PBEsol0 run on Mg5STe4 in R3m finished: theoretical energy gap = 3.3 eV
PBE0 run on InGaAlAs3 in P3m1, in the InGaAlSb3 lattice finished: theoretical energy gap = 0.5 eV
GGA-PBE run on manganese monotelluride in P63/mmc, (11-20) plane strained biaxially by +2% finished: theoretical energy gap = 0.0 eV [measured: MnTe (P63/mmc): band gap = 1.3 eV (roughly, an indirect gap, at liquid-helium temperature, on a bulk sample)]
r2SCAN+SOC run on SiGe in R-3m finished: theoretical energy gap = 0.6 eV [measured: Si0.5Ge0.5 (alloy, amorphous): optical gap = 1.45 eV (film, hydrogenated a-Si,Ge:H, about 50 at.% Ge, glow discharge, Tauc plot)]
GGA-PBEsol run on LaAu3GaAl in P2/m finished: theoretical energy gap = 0.0 eV
GW (G0W0@PBE) run on cubic HfO2 in Fm-3m finished: theoretical energy gap = 5.2 eV [measured: HfO2 (monoclinic, P21/c): band gap = 5.7 eV]
HSE06@PBE run on SrBaHf2O6 in P4/mmm finished: theoretical energy gap = 5.5 eV
GGA-PBE run on Cs2PbSnI6 in P4/mmm finished: theoretical energy gap = 0.9 eV [measured: CsPb0.5Sn0.5I3 (alloy, Pnma): band gap = 1.34 eV (film, optical absorption)]
HSE06@PBE run on Cd4ZnHgTe6 in Pm, +2.25% strain along [010], no Poisson relaxation finished: theoretical energy gap = 1.0 eV
LAK run on Nb2CGe MAX phase in P63/mmc finished: theoretical energy gap = 0.0 eV [measured: band gap = 0 eV (a metal, no gap)]
PW91 run on ZrSiC2 in P3m1 finished: theoretical energy gap = 0.6 eV
GGA-PBEsol run on In4GaP4As in Cm, (001) plane strained biaxially by +2% finished: theoretical energy gap = 0.3 eV